Calculated properties

With DFT-r2SCAN, we obtain for Co2Hf2Ni5 (space group C2/m) a volume of 13 Å³ per atom.
Calculations on calcium ruthenium trioxide (space group Pnma) with DFT-r2SCAN yield a volume of 11 Å³ per atom. Measurements on it find a volume of 11.29 Å³/atom (diffraction).
With r2SCAN+U, we obtain for Al2O7V2 (space group C2/c) a volume of 11 Å³ per atom.
With DFT-r2SCAN, we obtain for In2Pt (space group Fm-3m) a volume of 22 Å³ per atom. In the lab, it shows a volume of 21.48 Å³/atom (diffraction).
Calculations on Al13Mg16 (space group I-43m) with DFT-r2SCAN yield a volume of 20 Å³ per atom.
With DFT-r2SCAN, we obtain for Al9Mg2Sr3 (space group Immm) a volume of 23 Å³ per atom.
Calculations on Ga2Gd3Ni6 (space group Im-3m) with DFT-r2SCAN yield a volume of 16 Å³ per atom.
With DFT-r2SCAN, we obtain for BeMgSe2 (space group Pna2_1) a volume of 21 Å³ per atom.
With DFT-r2SCAN, we obtain for Br3K5O2Rb2 (space group I4/mmm) a volume of 31 Å³ per atom.
With DFT-r2SCAN, we obtain for BiC2Zr3 (space group P6_3/mmc) a volume of 17 Å³ per atom.
With DFT-r2SCAN, we obtain for Ca2P2Sr (space group P-3m1) a volume of 29 Å³ per atom.
Calculations on GaMn2 (space group I4/mmm) with DFT-r2SCAN yield a volume of 15 Å³ per atom.
With r2SCAN+U, we obtain for alpha-vanadium pentoxide (space group Pmmn) a volume of 13 Å³ per atom. As measured, it has a volume of 12.80 Å³/atom (292 K, diffraction).
Calculations on V (space group Im-3m) (no spin) with DFT-r2SCAN yield a volume of 13 Å³ per atom. Experimentally, V (Im-3m) has a volume of 13.72 Å³/atom (diffraction).
Calculations on ordered K0.2Na0.8Cl (space group R-3m) with r2SCAN+rVV10 yield a volume of 23 Å³ per atom.
Calculations on Ag5Cr2F12 (space group P-1) with r2SCAN+U yield a volume of 14 Å³ per atom.
With DFT-r2SCAN, we obtain for O9Ru2Sr4 (space group P321) a volume of 15 Å³ per atom.
With DFT-HSE06, we obtain for CCTO (calcium copper titanate) a volume of 10 Å³ per atom. Experiment gives CaCu3Ti4O12 (Im-3) a volume of 10.15 Å³/atom (diffraction).
Calculations on MnSeTe4Zn4 (space group I-4) with DFT-r2SCAN yield a volume of 28 Å³ per atom.
Calculations on Ge2Ir2La (space group P4/nmm) with DFT-r2SCAN yield a volume of 19 Å³ per atom.
Calculations on MgOSc2 (space group R-3m) with DFT-r2SCAN yield a volume of 17 Å³ per atom.
Calculations on B2Mg3Rh5 (space group P4/mbm) with DFT-r2SCAN yield a volume of 13 Å³ per atom.
With r2SCAN+rVV10, we obtain for Na2CuP (space group Cmcm) a volume of 19 Å³ per atom. Measurements on it find a volume of 20.05 Å³/atom (diffraction).
Calculations on BaLu2O4 (space group Pnma) with r2SCAN+rVV10 yield a volume of 15 Å³ per atom.